Computed values

[DFT (LDA)] ZrGeO₄ in Pmn2₁, (100) plane strained biaxially by -1.5%: CBM effective mass = 0.43 m₀
[DFT-r2SCAN] Fe₂V₃LiO₈ in R3m: maximum local spin moment = 4.100 μB
[DFT-PBEsol] PtTiSi₄ in Amm2: cell volume per atom = 14 Å³/atom
[PET-MAD-S 1.6 (machine-learned potential)] TaS2, sheet, +0.75% biaxial strain in its plane: lowest ω_opt(Γ) (< 0 if imaginary) = 214.7 1/cm
[WC] InLiO₂ in I4₁/amd, (001) plane strained biaxially by -1.5%: calculated band gap E_g = 1.8 eV [experiment: unstrained InLiO2 (tetragonal, I41/amd): band gap 4.0 eV (powder, UV-vis diffuse reflectance)]
[DFT-PBEsol] SnPb₂Hg in Cm, 4.5 GPa: Fermi-level density of states = 0.464 states/eV per atom, average Fermi velocity = 10.98 10⁵ m/s
[DFT-PBEsol] Ga₅InAs₃Sb₃ in Cm: cell volume per atom = 26 Å³/atom
[DFT-PBE] Zr2VRu3Si3 in Amm2: lattice parameter a = 3.672 Å, cell parameter along the b axis = 11.20 Å, unit-cell edge length c = 6.673 Å, crystal density = 7.513 g/cm3, mean NN distance = 2.528 Å, d_min(Ru–first shell) = 2.403 Å
[MACE-MPA-0 (machine-learned potential)] Ba₃P in P6₃/mcm: B_0 = 7 GPa
[PET-OMat-S (machine-learned potential)] ilmenite TiNiO₃ in R3̄, (0001) plane strained biaxially by -2.4%: strain-induced change in total energy = 14.24 meV per atom, average in-plane normal stress (+ tensile, − compressive) = -9.480 GPa
[HSE06@PBE] InGaPAs in I212121, -1.5% uniaxial strain along [010]: calculated minimum direct energy gap = 1.094 eV
[PBE+U] FeCr₃Li₃O₈ in P1̄: formation enthalpy = -2.2 eV per atom
[DFT-r2SCAN] Ga₃InSe₄ in P3m1, (0001) plane strained biaxially by -1.5%: hole conductivity effective mass (directional harmonic mean) = 0.286 m₀
[GW (G0W0 from PBE)] SiGeO₄ in I4̄m2: calculated band gap E_g = 5.5 eV
[HSE06@PBE] ZrHf₃Se₈ in P2/m: calculated band gap E_g = 1.2 eV
[HSE06@PBE] CaCl₂, atomically thin sheet, uniaxial strain of -3% in the sheet plane, transverse to the shortest primitive vector: calculated band gap E_g = 7.5 eV
[DFT-PBEsol] β-FeB in Pnma, +1.6% biaxial strain in the (001) plane, other dimensions held: net magnetization = 0.6 μB per atom [experiment: unstrained FeB (Pnma): saturation moment per atom 0.56 μB (extrapolated to 0 K)]
[LAK] Ti₃C₂Ge MAX phase: density of states within about 0.4 eV of the Fermi energy = 0.301 states/eV per atom
[B3LYP] BiSbSe₂Te in R3m, (0001) plane strained biaxially by +2.4%: calculated band gap E_g = 0.9 eV [experiment: unstrained BiSbSe2Te (tetradymite solid solution, R-3m): band gap 0.3 eV (77 K, scanning tunneling spectroscopy)]
[SevenNet-l3i5 (machine-learned potential)] Ga₅P₄As in R3m, uniaxially strained by +0.8% along [11̄00]: strain-induced change in total energy = 0.424 meV per atom, uniaxial stress σ (positive in tension) = 0.795 GPa
[GFN1-xTB (tight binding)] CuPt-ordered AlGaAs₂, uniaxially strained by +1.2% along [0001] (remark: without LO-TO splitting): maximum zone-center phonon frequency (no LO-TO splitting) = 319 1/cm
[DFT-r2SCAN] MgPt₆Li in P4/mmm: calculated band gap E_g = 0.0 eV
[DFT (LDA)] GaInSb₂ in P3m1, +3% shear, axes [112̄0] and [11̄00]: strain-induced change in total energy = 2.083 meV per atom, shear stress = 0.752 GPa
[SevenNet-l3i5 (machine-learned potential)] MnCdO₂ in R3̄m, 10 GPa: cell volume per atom = 12 Å³/atom
[DFT-r2SCAN] antiperovskite SnCa₃O in Pm3̄m, +4.5% shear, axes [001] and [110] (remark: doubtful: the gap is so narrow that the bands may be crossed or inverted): calculated band gap E_g = 0.1 eV
[SevenNet-l3i5 (machine-learned potential)] AlCo₂Mo in Fm3̄m, uniaxially strained by -3% along [001]: cell volume per atom = 13 Å³/atom
[DFT-r2SCAN] AsAlNSb in P3m1 (remark: doubtful: the gap is so narrow that the bands may be crossed or inverted): calculated minimum direct energy gap = 0.420 eV
[LAK] SbB₅N₆ in R32 (remark: doubtful): density of states within about 0.4 eV of the Fermi energy = 0.341 states/eV per atom
[optB86b-vdW] PdS2 in Pbca: density of states within about 0.4 eV of the Fermi energy = 0.222 states/eV per atom
[PET-OMat-S (machine-learned potential)] Ni₂Ir₂GeSi in P3m1: lowest ω_opt(Γ) (< 0 if imaginary) = 99.51 1/cm
[DFT-PBEsol] CuPF₄ in Cmmm, 12 GPa: net magnetization = 0.0 μB per atom
[SevenNet-l3i5 (machine-learned potential)] Fe₃Pd₃CoMn in P4̄m2: C11 = 39.26 GPa, C12 = 118.3 GPa, C13 = 34.88 GPa, C33 = 79.06 GPa, C44 = 20.25 GPa